Calculated properties

| crystal | space group | measured | functional | K0 [GPa] |
|---|---|---|---|---|
| NaMo₃Se₃ | P6₃/m, #176 | - | r²SCAN+rVV10 | 47 |
| 1T-zirconium(IV) sulfide | - | bulk modulus 32.7 GPa (powder, synchrotron XRD without pressure medium) | r²SCAN+rVV10 | 38 |
| Fe3ScIr2O9 | P63/mcm | - | DFT (r2SCAN) | 208 |
| tetradymite Bi₂Te₂S | - | - | r²SCAN+D4 | 27 |
| LiSiBO₄ | I4̄, #82 | - | DFT (r2SCAN) | 102 |
| Fe₃Co₄In | Im3̄m, #229 | - | DFT (r2SCAN) | 187 |
| Li₂V(PO₄)F₂ | P2₁/c, #14 | - | r²SCAN+U | 57 |
| CaMg₁₂V₅O₁₈ | Cm, #8 | - | r²SCAN+U | 167 |